DFT results

PBE predicts that MgLi2 (space group Fd-3m) (+2% biaxial strain in the (001) plane) (remark: without LO-TO splitting) has an ω_max(Γ) of 477 1/cm.

HSEsol predicts that rhombohedral Al5P3As2 (space group R3m) (uniaxial [0001] strain of +1%) has a calculated band gap Eg of 1.85 eV.

PBEsol predicts that cubic SrMgHfTiO6 (space group F-43m) has a V/N of 12.4 Å³/atom.

LDA predicts that trigonal BaCa2Bi2 (space group P-3m1) (remark: without LO-TO splitting) has an ω_max(Γ) of 177 1/cm.

PBE gives cubic double perovskite Ba2BiSbO6 (uniaxial [111] strain of -2%) a V/N of 16.2 Å³/atom. As measured, unstrained Ba2BiSbO6 (Fm-3m) has a volume of 15.79 Å³/atom (diffraction).

PBEsol predicts that AcN (space group P63mc) (remark: without LO-TO splitting) has an ω_max(Γ) of 382 1/cm.

MS2 gives monoclinic SnGe3Te4 (space group Cm) (-1% (001) biaxial strain) an electron effective mass m* of 0.27 m₀.

HSE06@PBE gives a freestanding sheet of NbWReS6 (both in-plane lattice constants changed by +3.6%) a calculated band gap Eg of 1.12 eV.